Calculations on Fe₆Sc₂N (P4/mmm, No. 123) with hybrid DFT (HSE06) (remark: doubtful: the cells may be in different spin or electronic states, so their differences needn't come from the stated change) yield a maximum local spin moment of 2.634 Bohr magnetons.
With MACE-MPA-0 (machine-learned potential), we obtain for Ta₂CrZn (P4/mmm, No. 123) a bulk modulus B_0 of 137 GPa.
With SevenNet-l3i5 (machine-learned potential), we obtain for SbAl2NAs2 (Imm2) (remark: without LO-TO splitting) a highest-frequency Γ mode without LO–TO splitting of 539 cm-1.
With r2SCAN+SOC, we obtain for ordered RuSi₀.₅Ge₀.₅ (P2₁, No. 4) a cell volume per atom of 13.7 Å³/atom.
Calculations on Na₂Hg₂CaBi₂ (R-3m, No. 166) with SCAN+rVV10 yield a cell volume per atom of 28.8 Å³/atom.
With hybrid DFT (HSE06), we obtain for SrPb₂Te₃ (Immm, No. 71) a calculated band gap of 1.71 eV.
With DFT (PBEsol), we obtain for Ti₂Al₃Co₃ (R-3m, No. 166) a cell volume per atom of 13.0 Å³/atom.
With hybrid DFT (HSE06), we obtain for UWB₄ (Cmmm, No. 65) ((001) biaxial strain, ε = +1%) (remark: doubtful) a cell volume per atom of 10.7 Å³/atom.
Calculations on Pb2GaO3Br (P4/nmm) (at 9 GPa) with hybrid DFT (HSE06) yield a calculated band gap of 2.52 eV.
Calculations on ReFeCoGe (F-43m, No. 216) with DFT (r2SCAN) yield a net magnetization of 0.98 μ_B/atom.
With TM, we obtain for HfPt (Pmma, No. 51) a cell volume per atom of 17.8 Å³/atom. Experiment gives HfPt (Pm-3m) a volume of 16.85 Å³/atom (diffraction).
With r2SCAN+rVV10, we obtain for Sn₂As₂Se₅ (P-3m1, No. 164) (sheared by +4.5% between the [1-100] and [0001] axes) a calculated min. direct gap of 0.394 eV.
Calculations on SrHgF4 (Cmcm) with hybrid DFT (HSE06) yield a calculated min. direct gap of 3.418 eV.
With MACE-MPA-0 (machine-learned potential), we obtain for RhZn₇ (Fm-3m, No. 225) (in the RhPd₇ lattice) a bulk modulus B_0 of 67 GPa.
With G0W0+BSE, we obtain for Si₂SO₃ (C2, No. 5) (C2 chemical order, 54% hetero-pairs) an E_b (lowest direct exciton) of 1.279 eV, an excitation energy of the lowest-lying bright excitonic state of 6.849 eV and a n(589 nm) with excitonic effects of 1.675.
Calculations on YBrClI (P-1, No. 2) with r2SCAN+D3(BJ) yield a hole effective mass m_h* harmonically averaged over directions of 3.669 m₀.